Simulation summary

- orthorhombic SiS2: r2SCAN+rVV10 formation enthalpy -0.75 eV per atom [measured: formation enthalpy -250 kJ/mol (298 K, thermochemical tables)]